compound, space group, theory, ΔEf [eV/atom], experiment
NaHSO4·H2O, Cc, GGA-PBE, -1.36, formation enthalpy = -339.2 kcal/mol for NaHSO4(H2O) (monoclinic)
Sr2LuSbO6, R-3, HSE, -2.75, -
Ga3Ir, Pnma, r²SCAN, -0.40, "Ga3Ir (P42/mnm): formation enthalpy = -165 kJ/mol (298 K, direct synthesis calorimetry)"
CsF4Mo, P2/m, r²SCAN, -2.81, -